Computed values

When ThVB₄ [Cmmm] is calculated with LAK, the DOS within ~0.4 eV of E_F is 0.242 states/eV per atom. We ran GGA-PBE on Li₄AgInSi₂ [R3̄m] (remark: doubtful: it includes the strain energy of another functional's geometry) and found that its E_f is -0.14 eV per atom. We ran PET-OMat-S (machine-learned potential) on ZrTiS₄ [I4̄m2] (biaxial ε_∥ = +1%, (110) plane) and found that its E(ε) − E(0) is 0.835 meV/atom and its average in-plane normal stress (+ tensile, − compressive) is 0.597 GPa. We ran PET-OMAD-S+D3(BJ) (machine-learned potential) on AsSbSe3 [R3m] and found that its softest optical mode frequency at q = 0 (negative if unstable) is 61.36 cm⁻¹. When Ga₂AlPAs₂ [Cm] (biaxial ε_∥ = -1%, (001) plane) is calculated with PET-OMAD-S (machine-learned potential), the average volume per atom is 21.6 Å3/atom. When Zn₇S₅Se₂ [I4̄m2] (sheared by +1.12% between the [001] and [100] axes) is calculated with PBEsol+D3, the conduction-band effective mass is 0.15 m0. Measurements on CuGaO2 (R-3m) at ambient pressure find a volume of 11.32 Å³/atom (diffraction). We ran PBE+D3 on copper gallium oxide [R3m] (at a pressure of 1.5 GPa) and found that its average volume per atom is 12.2 Å3/atom. We ran TPSS on PdZrP2 [P4/nmm] and found that its DOS within ~0.2 eV of E_F is 0.515 states/eV per atom. We ran WC on Ni₅CuBi₂ [Amm2] and found that its DOS within ~0.2 eV of E_F is 1.022 states/eV per atom. We ran GGA-PBE on TiNiSi [F-43m] (-2.4% biaxial strain in the (110) plane) (remark: without LO-TO splitting) and found that its highest optical phonon frequency at Γ is 364 cm⁻¹. When In₂NP [P6̄m2] is calculated with DFT-LDA, the avg. Fermi velocity v_F is 2.403 10⁵ m/s. We ran WC on La₂FeNiGa₄ [Amm2] (biaxial ε_∥ = +3.6%, (001) plane) and found that its net magnetic moment μ is 0.27 μ_B/atom. We ran PBE+D3(BJ) on AsNbO₄ [Pmn2₁] (under uniaxial strain of -1.2% in the [001] direction) and found that its lattice constant a is 3.936 Å, its lattice parameter b is 7.267 Å, its lattice parameter c is 6.162 Å, its ρ is 4.368 g/cm³, its ⟨d_NN⟩ is 1.852 Å and its shortest center-to-vertex distance in the O coordination polyhedron is 1.759 Å. We ran HSEsol on Li3BiO4 [Pmn21] and found that its computed band gap is 2.76 eV. When SrCaAsI [Pmm2] is calculated with GGA-PBEsol, the average volume per atom is 43.2 Å3/atom. When Pd2Si [P-62m] (-1% biaxial strain in the (0001) plane) is calculated with GGA-PBEsol, the DOS within ~0.2 eV of E_F is 0.202 states/eV per atom. We ran PBE+D3(BJ) on HgCdSTe [R3m] (at 2 GPa) and found that its computed band gap is 0.00 eV. When FeMnB [Ima2] is calculated with GGA-PBEsol, the ρ is 7.959 g/cm³, the ⟨d_NN⟩ is 2.099 Å, the lattice constant a is 4.093 Å, the lattice parameter b is 4.980 Å, the lattice parameter c is 4.978 Å and the average nearest-neighbor distance at the 15-coordinate Mn site is 2.438 Å. When Mg₂PI [P3m1] is calculated with GGA-PBE, the shear modulus (VRH average) is 18.59 GPa, the VRH Young's modulus is 48.89 GPa, the elastic constant C11 is 90.44 GPa, the elastic constant C12 is 24.84 GPa and the elastic constant C13 is 19.20 GPa. We ran PW91 on B2 NiAl [Pm-3m] (-1% uniaxial strain along [111]) and found that its DOS within ~0.2 eV of E_F is 0.419 states/eV per atom, its avg. Fermi velocity v_F is 7.011 10⁵ m/s, its E(ε) − E(0) is 1.116 meV/atom and its σ (uniaxial, tension positive) is -2.954 GPa. When Ga₂SSe₂ [P3m1] (at a pressure of 3 GPa) is calculated with DFT-LDA, the DOS within ~0.2 eV of E_F is 0.287 states/eV per atom. We ran SevenNet-0 (machine-learned potential) on Be₃CaO₄ [Amm2] (remark: without LO-TO splitting) and found that its highest optical phonon frequency at Γ is 976 cm⁻¹. When BiSb3STe2Se3 [Cm] is calculated with r²SCAN+D3(BJ) (remark: doubtful: it includes the strain energy of another functional's geometry), the E_f is -0.20 eV per atom. Measurements on Ge (diamond, Fd-3m) find a bulk modulus of 75 GPa (single crystal, adiabatic). When hexagonal-diamond germanium is calculated with GFN1-xTB (tight binding), the bulk modulus K is 70 GPa.